## L21 NbCo2Al
DFT-PBEsol results
volume: 13 Å³ per atom

## C16H12N8Te2 (P-1)
HSE06+D3(BJ) results
volume: 11 Å³ per atom

## Nb3W2 (I4/mmm)
DFT-r2SCAN results
volume: 17 Å³ per atom

## PbGe3Si14C2 (Pm), under biaxial strain of -1% in the (100) plane
N12 results
volume: 18 Å³ per atom

## Ag4Cu5Al3 (P3m1)
MACE-MPA-0 (machine-learned potential) results
volume: 15 Å³ per atom

## Y2AsSb (P3m1)
DFT-r2SCAN results
volume: 28 Å³ per atom

## MnFeAu4Ga2 (P4/mmm)
DFT (LDA) results
volume: 15 Å³ per atom

## C2N2S3 (Pnma), under 8 GPa pressure
optPBE-vdW results
volume: 15 Å³ per atom
measured: C2N2S3 (Pnma) at ambient pressure: volume 20.20 Å³/atom (diffraction)

## FePt2Ni (P4/mmm), ε_[100] = -1%, uniaxial
EAM (force field) results
volume: 13 Å³ per atom

## Np2S5 (P42/nmc)
PET-OMat-S (machine-learned potential) results
volume: 19 Å³ per atom

## elemental selenium (R-3m), under 2 GPa pressure
PET-OMat-S+D3(BJ) (machine-learned potential) results
volume: 23 Å³ per atom
measured: Se (P21/c) at ambient pressure: volume 28.47 Å³/atom (173 K, diffraction)

## Y2Ga2Ge2N (I4/mmm)
DFT-PBEsol results
volume: 18 Å³ per atom

## PdCo2PtGe2 (P3m1)
HSE12s results
volume: 13 Å³ per atom

## Ga2NAs (R3m)
DFT (LDA) results
volume: 16 Å³ per atom

## elemental rhodium (R-3m), under 3 GPa pressure
DFT-r2SCAN results
volume: 14 Å³ per atom
measured: Rh (Fm-3m) at ambient pressure: volume 13.75 Å³/atom (diffraction)

## ScAu2Zn (Fm-3m)
DFT-PBEsol results
volume: 17 Å³ per atom

## WPSe5 (C2/c)
PET-MAD-S 1.6 (machine-learned potential) results
volume: 25 Å³ per atom

## CoNi3SiGe (P3m1)
DFT-PBEsol results
volume: 11 Å³ per atom

## LiCu2TaSeS3 (Imm2)
DFT-PBEsol results
volume: 23 Å³ per atom

## Nb3Zr2W3 (Immm)
DFT-r2SCAN results
volume: 18 Å³ per atom

## Ti3In (P4/mmm)
DFT-PBEsol results
volume: 18 Å³ per atom

## anti-CdI2-type dititanium monoxide
DFT-r2SCAN results
volume: 12 Å³ per atom

## Sr2PtAuIn12 (I4/mmm)
PET-OMAD-S (machine-learned potential) results
volume: 26 Å³ per atom

## Sr2AlNbO6 (P4/mmm), +2% uniaxial strain along [001]
DFT-r2SCAN results
volume: 12 Å³ per atom